First-principles data

Formula & Space group & Theory & V/N [Å^3/atom] & measured \\
\hline
BP3N6 & P63/m & r²SCAN & 10.8 & - \\
SrOsRhP$_2$ & P3$_2$21, no. 154 & r²SCAN & 18.4 & - \\
Li$_7$Pt$_4$SnSb$_3$ & R3m, no. 160 & r²SCAN & 16.4 & - \\
YIrH4 & Cmcm & GGA-PBEsol & 9.1 & - \\
Dy2InGe2 & P4/mbm & r²SCAN & 22.5 & volume = 22.20 Å³/atom (120 K, diffraction) \\
SnPO3F & Cc & r²SCAN & 17.0 & SnPO3F (P21/c): volume = 14.88 Å³/atom (diffraction) \\
Y$_3$CdN & Pm-3m, no. 221 & r2SCAN+rVV10 & 22.2 & - \\
Lu(TeO3)F & P21/m & r²SCAN & 16.8 & - \\
RBBF (RbBe$_2$(BO$_3$)F$_2$) & R-3c, no. 167 & r²SCAN & 12.5 & RbBe2(BO3)F2 (C2): volume = 12.54 Å³/atom (diffraction) \\
Na$_5$Sn$_2$ & R-3m, no. 166 & r²SCAN & 26.9 & - \\
CsNb$_9$Se$_{18}$ & P-3m1, no. 164 & r²SCAN & 34.0 & - \\
rubidium germanium bromide (RbGeBr$_3$) & Cc, no. 9 & r2SCAN+rVV10 & 33.9 & RbGeBr3 (Pna21): volume = 34.80 Å³/atom (diffraction) \\